DFT results

Measurements on Zn (P63/mmc) find a volume of 15.21 Å³/atom (diffraction).
Task: estimate the rev-vdW-DF2 result for hexagonal close-packed zinc.
Answer: mean atomic volume 15 Å^3/atom

Q: What does DFT (PBE) give for TiZrSr2O6 in P4/mmm (remark: without LO-TO splitting)?
A: The highest Γ-point phonon frequency is 786 1/cm.

Q: What does WC give for niobium arsenide in P63mc?
A: The average Fermi velocity is 2.297 10⁵ m/s and the ΔE (vs. I41md phase) is 836.4 meV/atom.

Q: What does MACE-MPA-0 (machine-learned potential) give for BaSnO2Te in P4/mmm?
A: The polycrystalline shear modulus in the Voigt-Reuss-Hill approximation is 22.81 GPa, the aggregate Young's modulus Y (VRH) is 60.77 GPa, the C11 is 123.6 GPa, the C12 is 82.15 GPa, the C13 is 24.46 GPa and the C33 is 76.04 GPa.

Task: estimate the DFT (PBEsol) result for Sb2AlFeO6 in Pmm2 (remark: not the ground state).
Answer: ρ_calc 5.803 g/cc, avg. NN distance r_NN 1.911 Å, a-axis lattice constant 3.604 Å, unit cell dimension b 7.191 Å, unit cell dimension c 4.663 Å and mean Al-site bond distance (CN = 5) 1.863 Å

Q: What does DFT (r2SCAN) give for H-phase AlTi2C (under 12 GPa pressure) (remark: without LO-TO splitting)?
A: The highest Γ-point phonon frequency is 694 1/cm.

Task: estimate the non-SCC DFTB (tight binding) result for silica in Ama2 (+2% (100) biaxial strain, out-of-plane dimension fixed).
Answer: strain energy 2.647 meV/atom and half-trace of the in-plane stress tensor (compression negative) 1.511 GPa

Q: What does RPBE give for GaAlCo2Ag2O6 in Pmm2 (+2.4% (001) biaxial strain) (remark: not the ground state)?
A: The electronic density of states near the Fermi level (within about 0.4 eV) is 0.451 states/eV per atom, the spin polarization near E_F is -92.06 % and the maximum local spin moment is 2.577 μ_B.

Q: What does DFT (PBE) give for Cd3AgAu3Co in P4mm?
A: The a-axis lattice constant is 4.266 Å, the unit cell dimension c is 7.987 Å, the ρ_calc is 12.51 g/cc and the avg. NN distance r_NN is 2.878 Å.

Task: estimate the DFT (r2SCAN) result for CdMgSeTe in Pmm2.
Answer: lowest zone-center optical phonon frequency (negative if imaginary) 50.33 1/cm

Task: estimate the DFT (PBE) result for ordered CoGe0.4Si0.6 in P4/mmm (+1% (001) biaxial strain, out-of-plane dimension fixed).
Answer: net magnetization 0.3 μB/atom

Q: What does PBE0@PBE give for AlGaIn2As3P in Cm (-1.2% (001) biaxial strain)?
A: The calculated bandgap is 1.9 eV.

As measured, unstrained YNbO4 (C2/c) has an optical gap of 4.4 eV (luminescence excitation spectrum).
Task: estimate the HSE06@PBE result for YNbO4 in P2/c (-2% biaxial strain in the (010) plane).
Answer: calculated bandgap 5.4 eV

Task: estimate the PET-OMat-S (machine-learned potential) result for Ta3Si4C5Ge2 in Cm.
Answer: lowest zone-center optical phonon frequency (negative if imaginary) -32.52 1/cm

Task: estimate the hybrid DFT (HSE06) result for SnTiS4 in P-3m1.
Answer: calculated minimum direct energy gap 1.272 eV

Task: estimate the DFT (PBEsol) result for GaMg2AgS4 in Pmn21.
Answer: mean atomic volume 22 Å^3/atom

Q: What does DFT (PBE) give for CdZn2O3 in Cmc21?
A: The a-axis lattice constant is 3.380 Å, the unit cell dimension b is 17.83 Å, the unit cell dimension c is 5.493 Å, the ρ_calc is 5.843 g/cc, the avg. NN distance r_NN is 2.034 Å and the shortest center-to-vertex distance in the O coordination polyhedron is 1.982 Å.

Q: What does PBE+SOC give for CuNaTe in P4/nmm?
A: The lowest zone-center optical phonon frequency (negative if imaginary) is -27.84 1/cm.

Experiment gives LaScO3 (Pnma) a band gap of 6.0 eV (onset of optical conductivity).
Task: estimate the hybrid DFT (HSE06) result for lanthanum scandate in P-3m1.
Answer: calculated minimum direct energy gap 4.623 eV

Task: estimate the DFT (PBEsol) result for Ni2Pd in I4/mmm.
Answer: mean atomic volume 12 Å^3/atom

Q: What does DFT (PBEsol) give for VTi3Si4 in Pmmm?
A: The ρ_calc is 4.628 g/cc, the avg. NN distance r_NN is 2.556 Å, the a-axis lattice constant is 3.501 Å, the unit cell dimension b is 4.181 Å, the unit cell dimension c is 7.523 Å and the mean V-site bond distance (CN = 12) is 2.686 Å.

Task: estimate the PW91 result for CuCrSeTe in P3m1 (remark: doubtful: it includes the strain energy of another functional's geometry).
Answer: formation energy -0.2 eV per atom

Q: What does DFT (PBE) give for Ag8YK in C2/m (-1.5% (001) biaxial strain)?
A: The a-axis lattice constant is 13.52 Å, the unit cell dimension b is 4.456 Å, the unit cell dimension c is 7.938 Å, the ρ_calc is 7.213 g/cc, the avg. NN distance r_NN is 2.864 Å and the shortest center-to-vertex distance in the Y coordination polyhedron is 3.063 Å.

Q: What does PBE0@PBE give for ordered Ga0.5Al0.5As in P3m1 (under 1 GPa pressure)?
A: The calculated minimum direct energy gap is 2.306 eV.

Q: What does rev-vdW-DF2 give for NbReTe4 in P3m1 (under 1.5 GPa pressure)?
A: The (V − V_0)/V_0 is -3.807 %.

Task: estimate the SevenNet-0 (machine-learned potential) result for half-Heusler NiHfSi.
Answer: formation energy -0.7 eV per atom

Task: estimate the DFT (PBE) result for ordered Hf0.5Zr0.5O2 in P21/c.
Answer: mean atomic volume 13 Å^3/atom

Task: estimate the PET-OMAD-S (machine-learned potential) result for CPb3 in Pm.
Answer: compression modulus 20 GPa

Q: What does DFT (PBE) give for SnZrBa2O6 in Fm-3m?
A: The static dielectric constant is 28.

Task: estimate the DFT (PBEsol) result for a sheet of TaS2 (+1.5% biaxial strain in its plane).
Answer: avg. NN distance r_NN 2.470 Å, distance between the outermost atomic planes 3.030 Å, shortest center-to-vertex distance in the Ta coordination polyhedron 2.470 Å and distance from Ta to its farthest first-shell neighbor 2.470 Å

Task: estimate the PET-OMat-S (machine-learned potential) result for Fe2LaGe2 in I4/mmm.
Answer: mean atomic volume 18 Å^3/atom

Q: What does HSE06@PBE give for In2TeO in Ima2?
A: The calculated bandgap is 1.1 eV.